Computed values

Formula	Space group	Case	Method	Remark	V/N [A^3/atom]	lab value
barium zincate	R-3m, rhombohedral	-	rSCAN	-	22.4	BaZnO2 (P3121): volume = 16.84 Å³/atom (diffraction)
NaLiCa2Cl6	R3	1 + 1 superlattice	DFT (r2SCAN)	-	24.7	-
holmium digallide	Fd-3m, cubic	-	BEEF-vdW	doubtful: the cell isn't fully relaxed	20.6	HoGa2 (P6/mmm): volume = 20.51 Å³/atom (diffraction)
1T-platinum diselenide	-	-	BEEF-vdW	doubtful: it relaxed to a cell whose proportions differ from the given one's by over 8%	23.9	volume = 20.18 Å³/atom (diffraction)
delta′-niobium nitride	-	-	DFT (r2SCAN)	-	10.7	volume = 10.55 Å³/atom (diffraction)
TaRuSi	P-6m2, hexagonal	-	DFT (PBEsol)	-	14.5	-
PtGeO	Pca2_1, orthorhombic	-	hybrid DFT (HSE06)	-	13.8	-
TiPt4	R-3m, rhombohedral	-	DFT (r2SCAN)	-	15.3	-
Cu3In	Pm-3m, cubic	-	MACE-MPA-0 (machine-learned potential)	-	14.4	-
In2AsP	Cm, monoclinic	-	DFT (r2SCAN)	-	27.1	-
Ti2AgAu	P2/m	2 + 2 superlattice	hybrid DFT (HSE06)	-	17.1	-
VCoGe2	P4/nmm, tetragonal	-	PET-OMat-S (machine-learned potential)	-	13.7	-
Nb2CoIrSi2	P-4m2, tetragonal	1/1 superlattice	DFT (r2SCAN)	-	16.0	-
LaCoIn2Bi	P4/mmm, tetragonal	-	DFT (r2SCAN)	-	25.6	-
HfTiCr4	F-43m, cubic	1/1 superlattice	optB88-vdW	-	13.9	-
CoPdGe2	Pmc2_1, orthorhombic	1/1 superlattice	DFT (PBEsol)	-	14.2	-